Al$_2$PtIrMg$_4$ (P$\bar{6}$m2) / PET-OMAD-S (machine-learned potential) / volume 17 Å³/atom
Sr2PdAg (Fm-3m) / r2SCAN / volume 27 Å³/atom
YLi$_2$AsO$_4$ (P2/m) / r2SCAN / density 4.435 g/cm³ / mean distance to the nearest neighbour 2.200 Å / lattice constant a 5.298 Å / lattice constant b 3.262 Å / lattice constant c 5.567 Å / β of the conventional cell 109.9 °
Al$_4$Ni$_2$IrRu (Pmm2), (001) biaxial strain, ε = +2.25% / r2SCAN / mean in-plane stress, positive in tension 7.902 GPa
Sn (C2/m) / r2SCAN / mean distance from the Sn site to its 4 nearest neighbours 2.848 Å
W$_2$ZrO$_8$ (P$\bar{3}$m1) / LDA+U / theoretical smallest direct gap 3.422 eV; vs experiment: W2ZrO8 (P213): band gap = 4.0 eV
Mo$_5$Nb$_2$ (I4/mmm) / HSE06 / energy of formation -0.1 eV/atom
B$_4$P$_3$Bi (I$\bar{4}$2m) / SOGGA11 / volume 13 Å³/atom